First-principles data

* PbAl2Se2S2 [Cccm]: r²SCAN+rVV10 n-type DOS effective mass 0.87 m0, effective conduction band density of states (300 K) 2e+19 per cm³, gap to the next-higher conduction band 0.21 eV, effective mass of holes 0.73 m0, effective hole mass for density of states calculations 1.1 m0, effective valence band density of states (300 K) 2.8e+19 per cm³
* Li2PuGeSe4 [P2/m]: r2SCAN meta-GGA n-type DOS effective mass 11 m0, effective conduction band density of states (300 K) 9e+20 per cm³, energy offset of the next same-spin conduction band 0.00 eV, effective mass of holes 0.88 m0, effective hole mass for density of states calculations 3.1 m0, effective valence band density of states (300 K) 1.3e+20 per cm³
* C₂S₂Cl₄ [P2₁/c]: r²SCAN+rVV10 n-type DOS effective mass 5.5 m0, effective conduction band density of states (300 K) 3.2e+20 per cm³, gap to the next-higher conduction band 0.00 eV, effective mass of holes 21 m0, effective hole mass for density of states calculations 21 m0, effective valence band density of states (300 K) 2.4e+21 per cm³
* NaAg₂PuBr₆ (sodium silver plutonium bromide) [R3̄]: r²SCAN+rVV10 n-type DOS effective mass 16 m0, effective conduction band density of states (300 K) 1.6e+21 per cm³, energy offset of the next same-spin conduction band 0.00 eV, spin splitting between the conduction band edges 1.53 eV, effective hole mass for density of states calculations 24 m0, effective valence band density of states (300 K) 2.9e+21 per cm³
* YCeAsO₂ [I4mm]: r2SCAN meta-GGA n-type DOS effective mass 24 m0, effective conduction band density of states (300 K) 3e+21 per cm³, gap to the next-higher conduction band 0.00 eV, effective mass of holes 0.71 m0, effective hole mass for density of states calculations 2.6 m0, effective valence band density of states (300 K) 1e+20 per cm³
* CdRbCl₂F [P4/mmm]: r²SCAN+rVV10 n-type DOS effective mass 0.34 m0, effective conduction band density of states (300 K) 5e+18 per cm³, gap to the next-higher conduction band 3.22 eV, effective mass of holes 0.75 m0, effective hole mass for density of states calculations 2.0 m0, effective valence band density of states (300 K) 7.1e+19 per cm³
* ZnMn₃Nb₂O₉ (zinc manganese niobium oxide) [P3c1]: r²SCAN+U n-type DOS effective mass 0.51 m0, effective conduction band density of states (300 K) 9.3e+18 per cm³, energy offset of the next same-spin conduction band 0.14 eV, spin splitting between the conduction band edges 0.16 eV, effective mass of holes 3.9 m0, effective hole mass for density of states calculations 3.9 m0
* C5H9N9O2S [P-1]: r²SCAN+rVV10 n-type DOS effective mass 4.9 m0, effective conduction band density of states (300 K) 2.8e+20 per cm³, gap to the next-higher conduction band 0.04 eV, effective mass of holes 5.3 m0, effective hole mass for density of states calculations 6.0 m0, effective valence band density of states (300 K) 3.7e+20 per cm³
* C₂₂H₃₀MgO₁₀ [P1̄]: r²SCAN+rVV10 n-type DOS effective mass 8.6 m0, effective conduction band density of states (300 K) 6.3e+20 per cm³, gap to the next-higher conduction band 0.24 eV, effective mass of holes 15 m0, effective hole mass for density of states calculations 12 m0, effective valence band density of states (300 K) 1.1e+21 per cm³
* Tl₂CaBr₄ (thallium calcium bromide) [Pbam]: r²SCAN+rVV10 n-type DOS effective mass 0.89 m0, effective conduction band density of states (300 K) 2.1e+19 per cm³, gap to the next-higher conduction band 0.00 eV, effective mass of holes 0.83 m0, effective hole mass for density of states calculations 1.2 m0, effective valence band density of states (300 K) 3.1e+19 per cm³
* Ca-Mg-Bi compound CaMg₂Bi₂ [P3̄m1]: r²SCAN+rVV10 n-type DOS effective mass 1.1 m0, effective conduction band density of states (300 K) 2.8e+19 per cm³, gap to the next-higher conduction band 0.75 eV, effective mass of holes 0.28 m0, effective hole mass for density of states calculations 0.41 m0, effective valence band density of states (300 K) 6.5e+18 per cm³; vs experimental value: hole mass 0.46 m_e (single crystal, density-of-states mass from room-temperature Seebeck and Hall data)
* SnV₂WO₈ (tin vanadium tungsten oxide) [Cmmm]: r²SCAN+U n-type DOS effective mass 0.89 m0, effective conduction band density of states (300 K) 2.1e+19 per cm³, energy offset of the next same-spin conduction band 0.38 eV, effective mass of holes 3.3 m0, effective hole mass for density of states calculations 3.7 m0, effective valence band density of states (300 K) 1.8e+20 per cm³
* PuCuH₂Cl₈ [P1̄]: r²SCAN+rVV10 n-type DOS effective mass 5.5 m0, effective conduction band density of states (300 K) 3.3e+20 per cm³, energy offset of the next same-spin conduction band 0.01 eV, spin splitting between the conduction band edges 1.19 eV, effective mass of holes 4.6 m0, effective hole mass for density of states calculations 4.5 m0
* HgFeS₄C₄N₄ [I4̄]: r2SCAN meta-GGA n-type DOS effective mass 1.4 m0, effective conduction band density of states (300 K) 4.2e+19 per cm³, energy offset of the next same-spin conduction band 0.57 eV, spin splitting between the conduction band edges 0.67 eV, effective mass of holes 5.6 m0, effective hole mass for density of states calculations 9.2 m0
* EuCm(PO₄)₂ [I4̄m2]: r2SCAN meta-GGA n-type DOS effective mass 19 m0, effective conduction band density of states (300 K) 2e+21 per cm³, energy offset of the next same-spin conduction band 4.13 eV, spin splitting between the conduction band edges 0.22 eV, effective mass of holes 15 m0, effective hole mass for density of states calculations 13 m0
* C₁₉H₂₄Cl₂N₂O₉ [P1]: r²SCAN+rVV10 n-type DOS effective mass 8.1 m0, effective conduction band density of states (300 K) 5.8e+20 per cm³, gap to the next-higher conduction band 1.38 eV, effective mass of holes 11 m0, effective hole mass for density of states calculations 8.1 m0, effective valence band density of states (300 K) 5.8e+20 per cm³
* MnC6H2O4N2·2H2O [P-1]: r²SCAN+rVV10 n-type DOS effective mass 2.3 m0, effective conduction band density of states (300 K) 8.5e+19 per cm³, energy offset of the next same-spin conduction band 0.37 eV, effective hole mass for density of states calculations 21 m0, effective valence band density of states (300 K) 2.5e+21 per cm³, separation of the two highest valence bands in the VBM spin channel 0.12 eV
* CdCr₂SnO₆ (cadmium chromium tin oxide) [R3]: r²SCAN+U n-type DOS effective mass 0.45 m0, effective conduction band density of states (300 K) 7.5e+18 per cm³, energy offset of the next same-spin conduction band 0.58 eV, effective mass of holes 11 m0, effective hole mass for density of states calculations 15 m0, effective valence band density of states (300 K) 1.5e+21 per cm³
* Ca2O(SO4) [C2/m]: r2SCAN meta-GGA n-type DOS effective mass 0.67 m0, effective conduction band density of states (300 K) 1.4e+19 per cm³, gap to the next-higher conduction band 1.17 eV, effective mass of holes 2.3 m0, effective hole mass for density of states calculations 6.9 m0, effective valence band density of states (300 K) 4.6e+20 per cm³
* C₁₂H₈MnN₂O₄ [C2/c]: r²SCAN+rVV10 n-type DOS effective mass 1.7 m0, effective conduction band density of states (300 K) 5.5e+19 per cm³, energy offset of the next same-spin conduction band 0.36 eV, effective mass of holes 33 m0, effective hole mass for density of states calculations 17 m0, effective valence band density of states (300 K) 1.8e+21 per cm³
* Na₂TaNbTe₄ (sodium tantalum niobium telluride) [P6̄m2]: r²SCAN+rVV10 n-type DOS effective mass 1.8 m0, effective conduction band density of states (300 K) 6e+19 per cm³, gap to the next-higher conduction band 0.49 eV, effective mass of holes 0.51 m0, effective hole mass for density of states calculations 1.3 m0, effective valence band density of states (300 K) 3.9e+19 per cm³
* MnCr2TeO8 [Cmmm]: r²SCAN+U n-type DOS effective mass 2.4 m0, effective conduction band density of states (300 K) 9.6e+19 per cm³, energy offset of the next same-spin conduction band 0.88 eV, effective mass of holes 3.9 m0, effective hole mass for density of states calculations 5.6 m0, effective valence band density of states (300 K) 3.3e+20 per cm³
* WTe₃O₁₂ [P2]: r2SCAN meta-GGA n-type DOS effective mass 0.61 m0, effective conduction band density of states (300 K) 1.2e+19 per cm³, gap to the next-higher conduction band 0.79 eV, effective mass of holes 7.0 m0, effective hole mass for density of states calculations 7.6 m0, effective valence band density of states (300 K) 5.2e+20 per cm³
* YHS [P6̄m2]: r2SCAN meta-GGA n-type DOS effective mass 0.33 m0, effective conduction band density of states (300 K) 4.8e+18 per cm³, gap to the next-higher conduction band 1.97 eV, effective mass of holes 0.28 m0, effective hole mass for density of states calculations 0.35 m0, effective valence band density of states (300 K) 5.2e+18 per cm³
* Sr₃Mn₂VO₉ (strontium manganese vanadium oxide) [P2/c]: r²SCAN+U n-type DOS effective mass 1.7 m0, effective conduction band density of states (300 K) 5.4e+19 per cm³, energy offset of the next same-spin conduction band 0.23 eV, effective mass of holes 1.5 m0, effective hole mass for density of states calculations 2.2 m0, effective valence band density of states (300 K) 8.2e+19 per cm³
* Cs₄RbBr₅ (cesium rubidium bromide) [Immm]: r²SCAN+rVV10 n-type DOS effective mass 0.38 m0, effective conduction band density of states (300 K) 5.9e+18 per cm³, gap to the next-higher conduction band 0.65 eV, effective mass of holes 5.0 m0, effective hole mass for density of states calculations 14 m0, effective valence band density of states (300 K) 1.3e+21 per cm³
* AuTl₂AsBr₆ [P1]: r²SCAN+rVV10 n-type DOS effective mass 0.51 m0, effective conduction band density of states (300 K) 9.2e+18 per cm³, gap to the next-higher conduction band 1.00 eV, effective mass of holes 0.99 m0, effective hole mass for density of states calculations 2.0 m0, effective valence band density of states (300 K) 7.1e+19 per cm³
* Sr₂CaMoO₆ (strontium calcium molybdenum oxide) [C2/m]: r2SCAN meta-GGA n-type DOS effective mass 1.5 m0, effective conduction band density of states (300 K) 4.5e+19 per cm³, gap to the next-higher conduction band 0.60 eV, effective mass of holes 3.6 m0, effective hole mass for density of states calculations 5.0 m0, effective valence band density of states (300 K) 2.8e+20 per cm³
* In₄Sn₃O₁₂ (indium tin oxide) [P1̄]: r2SCAN meta-GGA n-type DOS effective mass 0.20 m0, effective conduction band density of states (300 K) 2.2e+18 per cm³, gap to the next-higher conduction band 2.08 eV, effective mass of holes 9.7 m0, effective hole mass for density of states calculations 11 m0, effective valence band density of states (300 K) 8.9e+20 per cm³
* (C2H6OS)(CHBr3) [Cc]: r²SCAN+rVV10 n-type DOS effective mass 5.2 m0, effective conduction band density of states (300 K) 3e+20 per cm³, gap to the next-higher conduction band 0.04 eV, effective mass of holes 6.8 m0, effective hole mass for density of states calculations 6.6 m0, effective valence band density of states (300 K) 4.2e+20 per cm³
* Al₂SnTe (aluminum tin telluride) [I4̄2d]: r²SCAN+rVV10 n-type DOS effective mass 1.3 m0, effective conduction band density of states (300 K) 3.7e+19 per cm³, gap to the next-higher conduction band 0.00 eV, effective mass of holes 0.49 m0, effective hole mass for density of states calculations 2.1 m0, effective valence band density of states (300 K) 7.5e+19 per cm³
* Ti₄Pb₂O₉F₂ [C2/m]: r2SCAN meta-GGA n-type DOS effective mass 4.4 m0, effective conduction band density of states (300 K) 2.3e+20 per cm³, gap to the next-higher conduction band 0.15 eV, effective mass of holes 2.5 m0, effective hole mass for density of states calculations 5.3 m0, effective valence band density of states (300 K) 3e+20 per cm³